How well do first-principles methods describe C4H20N4O6P2Zn (P21/c)?

Volume
- lab: 8.36 Å³/atom (293 K, diffraction)
- calculated, r2SCAN+rVV10: 7.96 Å³/atom